Calculated properties

Compound	Symmetry	System	Functional	Result	measured
KNi4O8	I4/m	-	r2SCAN+U	average volume per atom 9.9 Å^3/atom	-
Bi2Cu3PdO7	P2/m	-	r2SCAN	net spin moment 0.00 Bohr magnetons per atom	-
ZrTeSe2	P-1	-	r2SCAN+rVV10	average volume per atom 26.2 Å^3/atom	-
Nb4NiGe	I422	(110) facet, no spin	r2SCAN	surface formation energy 2.60 J/m²	-
Th2CdP2O2	P-4m2	-	r2SCAN	calculated density 8.14 g cm⁻³; E_compound − E_competing phases 4 meV per atom; energy of cohesion 6.00 eV per atom	-
CuPdTe	Pnma	-	r2SCAN, from the Fermi surface	average plasma frequency ωp 3.86 eV	-
TiVO3	R3c	start: r²SCAN	spin-polarised G₀W₀@r2SCAN	energy separation from the CBM up to the lowest empty d state in one-shot GW on r2SCAN 0.00 eV	-
Pb3Mo2O9	R-3m	-	r2SCANh	computed minimum direct energy gap 3.04 eV; computed band gap with SOC 2.89 eV; calculated density 8.79 g cm⁻³; E_compound − E_competing phases 125 meV per atom	-
Ti3Re2Ge3	P63/mcm	-	PBEsol	calculated density 10.01 g cm⁻³; E_compound − E_competing phases 154 meV per atom; electronic DOS g(EF) 1.03 per eV per atom	-
InN	F-43m	-	r2SCAN	average volume per atom 15.6 Å^3/atom	InN (P63mc): volume 15.39 Å³/atom (diffraction)
LaNb3O8	Amm2	-	time-dependent r2SCAN	energy of the dominant peak in the electron energy-loss spectrum from time-dependent DFT 28.6 eV	-
K5Ba2Te3	R3m	-	r2SCAN+rVV10	polarization contrast in reflectance at 633 nm 0 points	-
PtZnP6	Pn-3	-	HSE06	formation energy per atom -0.28 eV per atom	-
FeBeB	Cmcm	-	r2SCAN	computed bandgap energy 0.00 eV	-
Fe2SnS4	P-42m	-	r2SCAN with the gap of HSE06, with independent particles	193 nm k value of the film 0.93; real part of the film's complex refractive index at 193 nm 2.09	-
FeSbO4	I41md	-	HSE06	average volume per atom 11.0 Å^3/atom	-